Simulation summary

We ran SCAN on Ta2AgAl (I4/mmm, no. 139) and found that its cell volume per atom is 16.6 A^3/atom.
We ran HSE06 hybrid DFT on VTaC (R3m, no. 160) and found that its cell volume per atom is 12.3 A^3/atom.
When HfMn3CuZn (R3m, no. 160) is calculated with DFT (PBEsol), the cell volume per atom is 12.7 A^3/atom.
When CsBiIn2Br6 (R3) is calculated with AM05, the cell volume per atom is 42.3 A^3/atom.
When zinc-blende lithium fluoride is calculated with DFT (PBEsol), the cell volume per atom is 10.0 A^3/atom. As measured, LiF (Fm-3m) has a volume of 8.17 Å³/atom (diffraction).
When BaCu2GeS3Se (P1, no. 1) (+1% isotropic strain within the (100) plane) is calculated with DFT (PBEsol), the cell volume per atom is 22.4 A^3/atom.
When rhombohedral LaCuO3 ([0001] axis strained uniaxially by +1.2%) is calculated with DFT (PBEsol), the cell volume per atom is 11.3 A^3/atom. Experimentally, unstrained LaCuO3 (R-3c) has a volume of 11.54 Å³/atom (diffraction).
We ran r2SCAN meta-GGA on Zr3TiV4Ge4 (I4mm) and found that its cell volume per atom is 16.4 A^3/atom.
We ran r2SCAN meta-GGA on Cs2SrMg2S4 (C2/m, no. 12) (+0.8% isotropic strain within the (001) plane) and found that its cell volume per atom is 30.2 A^3/atom.
We ran N12 on V6CN5 (Amm2) and found that its cell volume per atom is 9.0 A^3/atom.
We ran rSCAN on TiCo3B (Pm-3m, no. 221) and found that its cell volume per atom is 10.6 A^3/atom.
We ran DFT (PBEsol) on SrCaAsBr (R3m, no. 160) and found that its cell volume per atom is 29.7 A^3/atom.
When Ga4AlAs3N2 (C2, no. 5) (under an applied pressure of 8 GPa) is calculated with HISS, the cell volume per atom is 15.9 A^3/atom.
When wurtzite beryllium telluride (P6_3mc, no. 186) (+0.75% isotropic strain within the (11-20) plane) is calculated with WC, the cell volume per atom is 22.4 A^3/atom.
When hafnium diselenide (R-3m, no. 166) (-3% isotropic strain within the (0001) plane) is calculated with HSE06+D3, the cell volume per atom is 24.9 A^3/atom.
When ordered Hf2.5Ti0.5Sn (I4/mmm, no. 139) is calculated with r²SCAN+SOC, the cell volume per atom is 20.9 A^3/atom.
When In3Ga2AsSb4 (R3m, no. 160) is calculated with SOGGA, the cell volume per atom is 30.6 A^3/atom.
We ran DFT-LDA on CaAlYZn (P4mm, no. 99) and found that its cell volume per atom is 22.4 A^3/atom.
We ran r2SCAN meta-GGA on V3Cr2W7 (Immm, no. 71) (+2.4% isotropic strain within the (100) plane) and found that its cell volume per atom is 14.8 A^3/atom.
When Ag2Al2SeS3 (C2) is calculated with DFT (PBEsol), the cell volume per atom is 21.5 A^3/atom.
When Pb3Sn3S4Se2 (P3m1) (+2% uniaxial strain along [0001]) is calculated with LAK (remark: doubtful: it relaxed to a cell whose proportions differ from the given one's by over 8%), the cell volume per atom is 30.2 A^3/atom.
We ran r2SCAN meta-GGA on Cu2InAlS4 (I-42m, no. 121) and found that its cell volume per atom is 19.7 A^3/atom.
We ran DFT (PBEsol) on BaLaAgO4 (I4mm, no. 107) and found that its cell volume per atom is 15.2 A^3/atom.
When Nb2WCN2 (Amm2) is calculated with r²SCAN+SOC, the cell volume per atom is 10.8 A^3/atom.
We ran optB88-vdW on AuSiAs (R3m, no. 160) ([11-20] axis strained uniaxially by -1.5%) and found that its cell volume per atom is 23.1 A^3/atom.
We ran HSE06 hybrid DFT on Z-phase TaCrN (P4/nmm) and found that its cell volume per atom is 10.9 A^3/atom.
When Ga3PAs2 (I4/mmm) is calculated with GFN1-xTB (tight binding), the cell volume per atom is 19.1 A^3/atom.
When Cu3Al5 (Cmm2, no. 35) is calculated with SOGGA, the cell volume per atom is 13.9 A^3/atom.
We ran PET-OMat-S (machine-learned potential) on CoNi4Al5 (P4/mmm, no. 123) and found that its cell volume per atom is 11.9 A^3/atom.
When In2Al2P3As (R3m, no. 160) is calculated with DFT-LDA, the cell volume per atom is 23.0 A^3/atom.
When AuSiP2 (P-4m2) is calculated with revTPSS, the cell volume per atom is 19.3 A^3/atom.
When Ag2ZnF4 (I-4, no. 82) is calculated with HSE06 hybrid DFT, the cell volume per atom is 21.5 A^3/atom.